{"formula": "W2SSe3", "sg": "P-6m2, No. 187", "case": "P-6m2 order with 15% unlike pairs", "xc": "HSE06@PBE", "theoretical band gap E_g [eV]": 1.1}
{"formula": "Au2Pb", "sg": "Fd-3m", "case": "+3.6% biaxial strain in the (110) plane", "measured": "unstrained Au2Pb (Fd-3m): volume 20.75 Å³/atom (diffraction)", "xc": "DFT (LDA)", "V/N [A^3/atom]": 21}